Simulation summary

When WRu₂Ni (space group P4/mmm) (-1% uniaxial strain along [001]) is calculated with MACE-MPA-0 (machine-learned potential), the volume is 13 Å³/atom. We ran vdW-DF3-opt2 on InGaY₄N₆ (space group Cm) and found that its volume is 16 Å³/atom. When copper cobalt tin selenide (Cu₂CoSnSe₄) (space group I-42m) is calculated with SevenNet-l3i5 (machine-learned potential), the volume is 23 Å³/atom. When Cu2CoSnSe4 (I-42m) is measured, the volume is 22.72 Å³/atom (diffraction). We ran r²SCAN on Mn₂RuC₆P₆ (space group P-31m) (remark: not the ground state) and found that its volume is 20 Å³/atom. When Ag₃In₃TeSe₅ (space group Cm) is calculated with HSE, the volume is 24 Å³/atom. When Sc2CuGa3 (space group P3m1) is calculated with SOGGA, the volume is 17 Å³/atom. We ran HSE on TiNbC (space group R-3m) and found that its volume is 14 Å³/atom. We ran PET-OMAD-S (machine-learned potential) on KLi₂Cu₃P₂ (space group R-3m) and found that its volume is 17 Å³/atom. When Nb₈Te₃Se (space group I4mm) is calculated with rVV10, the volume is 22 Å³/atom. When Ti3TaGa2C2 (space group P3m1) is calculated with OFR2, the volume is 14 Å³/atom. When hexagonal zinc telluride (space group P6₃mc) (+1.5% uniaxial strain along [0001]) is calculated with r2SCAN+D3(BJ), the volume is 28 Å³/atom. Experiment gives unstrained ZnTe (P63mc) a volume of 27.59 Å³/atom (diffraction). When SrHfPtAs₂ (space group I-4m2) is calculated with r²SCAN, the volume is 23 Å³/atom. When LaBiAl₂O₆ (space group R3) is calculated with MACE-MPA-0 (machine-learned potential), the volume is 11 Å³/atom. We ran GGA-PBEsol on ceria (cerium(IV) oxide) (-2.4% biaxial strain in the (001) plane) and found that its volume is 13 Å³/atom. Experiment gives unstrained CeO2 (Fm-3m) a volume of 13.19 Å³/atom (295 K, diffraction). When η-trimanganese dinitride (-2.4% uniaxial strain along [001]) is calculated with GGA-PBEsol, the volume is 9 Å³/atom. When MnTeF (space group P3m1) is calculated with rVV10 (remark: not the ground state), the volume is 20 Å³/atom.